Calculations on Ba3MgTa2O9 (space group P-3m1) with HSE06 yield a ΔE_f of -3.12 eV per atom.

Calculations on LiZnP (space group F-43m) with r2SCAN+D4 yield a ΔE_f of -0.65 eV per atom.

With vdW-DF3-opt2, we obtain for m-LaVO4 a ΔE_f of -3.22 eV per atom.

Measurements on NbCr2 (Fd-3m) find a formation enthalpy of -5 kcal/mol (298 K). With r2SCAN, we obtain for C15 NbCr2 a ΔE_f of 0.15 eV per atom.

With optB88-vdW, we obtain for LiGaO2 (space group Pna21) a ΔE_f of -2.21 eV per atom.

Experimentally, NbNi3 (Pmmn) has a formation enthalpy of -130 kJ/mol (give or take 0.049, by calorimetry). Calculations on D0a NbNi3 with PET-OMat (a learned potential that was trained on PBE), at its own relaxed structure and not DFT's yield a ΔE_f of -0.29 eV per atom.

Calculations on CsYHgSe3 (space group Cmcm) with vdW-DF3-opt2 yield a ΔE_f of -1.27 eV per atom.

With HSE06, corrected for spin-orbit coupling, we obtain for Tl2Ba2CaCu2O8 (space group I4/mmm) a ΔE_f of -1.52 eV per atom.